1. trigonal dimanganese nitride (P-31m, No. 162): r2SCAN density of states within about 0.4 eV of the Fermi level 0.488 states/eV per atom, spin polarisation near the Fermi level -1.82 %, largest spin moment on one atom 2.508 μB [measured: Mn2N (orthorhombic, Pbcn): ordered moment 1.6 μB (for Mn, 120 K)]
2. monoclinic Ti3WGe4Si4 (P2, No. 3), niobium dopant on a titanium site (Nb_Ti) (next to 6 Ge, 4 Si, 2 Ti and 2 W), site fraction 1/6: PET-OMat-S (machine-learned potential) substitution energy 0.3 eV
3. monoclinic Pb2CdSeTe2 (C2/m, No. 12), neutral lead vacancy (V_Pb) (next to 1 Se and 5 Te), 36-site supercell: HSE06 (remark: doubtful: the cells may differ in a second way, such as a distortion that only some of them made, so their differences needn't come from the stated change) theoretical widest gap near the Fermi level 0.791 eV
4. Ta4GaTe4S4 (F-43m): LDA density of states within about 0.4 eV of the Fermi level 0.591 states/eV per atom
5. 24R-SiC (R3m), Zn substituting for Si (site 1 of 8), 12.5% Zn: GFN1-xTB (tight binding) theoretical widest gap near the Fermi level 1.466 eV, theoretical gap between filled and empty levels 0.000 eV [measured: undoped SiC (24-layer polytype, R3m): band gap 2.73 eV (optical)]
6. monoclinic sodium ruthenium lead oxide NaRuPb2O6 (P21/c, No. 14), (001) surface plane, 8.1 Å thin film: PBEsol (remark: doubtful: the cells may differ in a second way, such as a distortion that only some of them made, so their differences needn't come from the stated change) surface energy 0.6 J/m²
7. monoclinic WMo3S7Te (Pm, No. 6): HSE06+D3(BJ) theoretical widest gap near the Fermi level 1.008 eV, theoretical gap between filled and empty levels 1.008 eV
8. orthorhombic ordered Mg0.2Zn0.8O (Immm, No. 71): r2SCAN+D3(BJ) (remark: doubtful) hole mass (harmonic mean over directions) 1.031 m_e
9. monoclinic Al3In2GaN2As4 (Cm, No. 8): PBEsol (remark: doubtful: the cell and its end members may not have kept one structure) energy of mixing from In5GaN2As4 and Al5GaN2As4 in the Cm structure 38.88 meV/atom
10. A15 Ti3Au, iron dopant on a titanium site (Fe_Ti), site fraction 1/24: MACE-MPA-0 (machine-learned potential) substitution energy 0.5 eV
11. Cu2FeAlO4 (P-3m1), (10-10) surface, 7.3 Å film: r2SCAN surface energy 0.9 J/m²
12. vanadium molybdenum silicide VMoSi, (10-10) thin film, about 12 Å thick, orientation given in the ordered crystal's axes, with niobium in place of the outermost vanadium: HSE06 theoretical band gap 0.0 eV
13. Sc3Zr (P-6m2), (11-20) surface, 6.5 Å film: r2SCAN+SOC theoretical band gap 0.0 eV
14. triclinic Ag-In-Au-Sn compound AgIn6Au5Sn3 (P1, No. 1), bismuth dopant on an indium site (Bi_In) (site 1 of 6), site fraction 1/12: mBEEF (remark: doubtful: it includes the strain energy of another functional's geometry) substitution energy 0.6 eV
15. V6CrRu (P4/mmm): PBEsol reflectance at 589 nm 63.44 %
16. monoclinic scandium hafnium carbide ScHf5C6 (C2/m, No. 12): r2SCAN lattice constant a 5.688 Å, lattice constant b 9.846 Å, lattice constant c 5.687 Å